Simulation summary

[PBEsol+DMFT] Fe2NiAl3 (space group P4/mmm): largest lasting moment of a d shell in the paramagnet = 0.462 μB, largest instantaneous moment of a d shell = 1.681 μB, mass enhancement of the quasiparticles = 1.580
[PET-OMat-S (machine-learned potential)] Fe2NiZnC (space group P4/mmm): volume = 11 Å³ per atom
[MACE-MPA-0 (machine-learned potential)] Ir3Co13 (space group Cmm2): energy of formation = 0.0 eV per atom
[rVV10] C6H10Br2HgN2S4 (space group P-1), at 1.5 GPa: volume = 13 Å³ per atom [expt.: C6H10Br2HgN2S4 (P-1) at ambient pressure: volume = 14.02 Å³/atom (293 K, diffraction)]